First-principles data

Compound; Space group; Case; Functional; Remark; Result; observed
monoclinic NiPS₃; C2/m; isolated sheet, 2L; PBE+D3(BJ); not the ground state; workfunction 5.2 eV; -
tetragonal ordered In₀.₅Al₀.₅Sb; P4̄m2; selenium substituting for antimony (Se_Sb), 1-in-16 replacement; PBE; doubtful; substitutional energy -0.4 eV; -
cubic Ca₆Pb₂NSe; Fm3̄m; -; PBEsol; doubtful; electronic density of states near the Fermi level (within about 0.4 eV) 0.350 states/eV per atom; -
Cs2SnI6; Fm-3m; (111) surface, 20.0 Å film; PBEsol; doubtful: the gap is so narrow that the bands may be crossed or inverted; computed bandgap energy 0.1 eV; -
(010) monoclinic Na₃In₂CoO₆ surface; C2/m; 9.4 Å thick film; LDA; doubtful: it includes the strain energy of another functional's geometry; surface energy γ 1.5 J/m^2; -
tetragonal ZrOS; P4/nmm; -; GLLB-SC; -; "computed widest DOS gap near the Fermi level E_F 1.835 eV; computed energy gap between occupied and unoccupied states 1.835 eV"; -
rhombohedral MgHgSeTe; R3m; antimony substituting for tellurium (Sb_Te) (next to 3 Hg and 1 Mg), 1-in-8 replacement; r²SCAN; -; "cell length a 4.433 Å; unit cell dimension c 43.91 Å; ⟨d⟩ from the doped site to its 4 NNs 2.735 Å; relative change in volume per atom -0.560 %"; -
(111) L12 Ni₃Al surface; -; 4.1 Å thick film; MEAM (force field); -; surface energy γ 1.7 J/m^2; -
(110) NaCl-type CaTe surface; -; 6.7 Å thick film; PBEsol; -; E_vac − E_CBM 3.0 eV; CaTe (Fm-3m): electron affinity 3.53 eV (temperature dependence of conductivity and thermionic emission)
(112̄0) hexagonal ZrMoP₂ surface; P6̄m2; 8.2 Å thick film; PBEsol; -; "average nearest-neighbor distance 2.437 Å; geometric slab thickness excluding atomic radii 6.515 Å; shortest interatomic distance 2.354 Å"; -
rhombohedral ordered Ga₀.₆Al₀.₄Sb; R3m; -; PBE; -; mean atomic volume 30 Å³ per atom; -
(110) cubic TlI surface; Fm3̄m; 7.6 Å thick film; PBE0@PBE; -; E_vac − E_VBM 6.1 eV; TlI (Cmcm): ionisation energy 5.6 eV (p-type)
(001) TiO₂-II surface; -; 12.2 Å thick film; PBE; -; E_vac − E_VBM 6.9 eV; TiO2 (P42/mnm): ionisation energy 7.36 eV (single crystal, (001) face, photoelectron spectroscopy)
(110) CsCl-type AgY surface; -; 7.6 Å thick film; r²SCAN; -; workfunction 3.3 eV; -
(100) tetragonal Ge₂Si₅C surface; I4̄; 13.2 Å thick film; PBE; -; E_vac − E_CBM 4.4 eV; -
triclinic CaMgGe₄O₁₀; P1; -; r²SCAN; -; formation energy referenced to the P1̄ phases of CaGe₂O₅ and MgGe₂O₅ 18.10 meV atom⁻¹; -
β-brass (CuZn); -; iron substituting for copper (Fe_Cu), 25% Fe substitution; vdW-DF-cx; -; "electronic density of states near the Fermi level (within about 0.4 eV) 0.334 states/eV per atom; spin polarization near E_F 16.48 %; total magnetic moment per cell 0.847 μB; largest on-site spin moment 1.173 μB"; -
tetragonal HfZrSi₂O₈; I4̄m2; neutral zirconium-on-silicon antisite (Zr_Si) (site 2 of 2), 36-atom simulation cell, with respect to the elemental phases; PBEsol; -; E_form 1.6 eV; -
rhombohedral CoNiCu₄; R3̄m; neutral nickel vacancy (V_Ni), 24 atoms per supercell; PBE; -; "electronic density of states near the Fermi level (within about 0.4 eV) 1.030 states/eV per atom; spin polarization near E_F -46.06 %; total magnetic moment per cell 7.288 μB; largest on-site spin moment 1.668 μB"; -
orthorhombic AuIn₄; Ccce; -; MACE-MPA-0 (machine-learned potential); -; frequency of the lowest Γ-point optical mode (negative values denote imaginary frequencies) 32.30 cm⁻¹; -
RuNiSi4; C2/m; (100) surface, 18.8 Å film; r²SCAN; doubtful: it includes the strain energy of another functional's geometry; surface energy γ 1.3 J/m^2; -
Co4GeSi3; R3; As substituting for Ge, 1 in 4; PBEsol; -; "cell length a 6.262 Å; unit cell dimension c 7.707 Å; ⟨d⟩ from the doped site to its 13 NNs 2.559 Å; relative change in volume per atom 0.141 %"; -
tetragonal ordered Na₀.₅K₀.₅Cl; P4/mmm; neutral chlorine vacancy (V_Cl) (next to 4 K and 2 Na), 32-atom simulation cell, with respect to the elemental phases; PBE; -; E_form 4.3 eV; -
Zr2Si2SeS; P4mm; -; PBEsol; doubtful; "single-crystal elastic constant C44 88.14 GPa; VRH Poisson's ratio 0.225; longitudinal wave velocity of the polycrystalline aggregate 6.201 km/s; transverse acoustic velocity v_T in polycrystalline form 3.694 km/s; Debye temperature from elastic wave velocities 470.4 K"; -
wurtzite HgS; P6₃mc; copper substituting for mercury (Cu_Hg), 1-in-18 replacement; PET-OMat-S (machine-learned potential); -; substitutional energy 0.1 eV; -
monoclinic ZrVAs₂Cl₂; Pm; -; PBE+D3(BJ); -; mean atomic volume 21 Å³ per atom; -
W2C; P-31m; neutral W interstitial, 27-atom cell; PBE; -; electronic density of states near the Fermi level (within about 0.4 eV) 0.470 states/eV per atom; -
monoclinic NbMnGe₄; C2/m; -; PBE; -; shortest interatomic distance 2.635 Å; -
rhombohedral Hf₂Zr₂CN₃; R3m; -; PBEsol; doubtful: it includes the strain energy of another functional's geometry; heat of formation -1.7 eV per atom; -
orthorhombic Al₂TaNbO₈; Immm; -; PBE; -; mean atomic volume 11 Å³ per atom; -
(010) monoclinic CdV₂O₆ surface; C2/m; 3.6 Å thick film; HSE06; -; E_vac − E_CBM 4.2 eV; -
CoPtSi4; R-3m; -; PBE; -; "cell length a 3.910 Å; unit cell dimension c 19.72 Å; density 6.989 g/cm³; average nearest-neighbor distance 2.341 Å; shortest interatomic distance 2.281 Å"; -